Simulation summary

## Ag2NiGeSe4 (I-4, #82), spin-polarized, FM
LDA results
remark: doubtful: it includes the strain energy of another functional's geometry
formation energy: -0.11 eV per atom

## IrCo5Ni (Cmcm)
MACE-MPA-0 (machine-learned potential) results
bulk modulus: 220 GPa

## Ba3CoNb2O9 (P-3m1), +2.25% shear strain between [0001] and [11-20]
PBEsol results
density of states within about 0.4 eV of the Fermi level: 0.226 states/eV per atom
spin polarisation near the Fermi level: -95.66 %
largest spin moment on one atom: 2.582 μB
energy relative to the unstrained cell: 1.272 meV/atom
shear stress: 1.427 GPa
experiment: unstrained Ba3CoNb2O9 (P-3m1): ordered moment 1.02 μB (for Co, 0.244 K, neutron powder diffraction)

## C6H4F8N2O6 (P-1, #2), -0.8% (100) biaxial strain
HISS results
theoretical band gap: 7.31 eV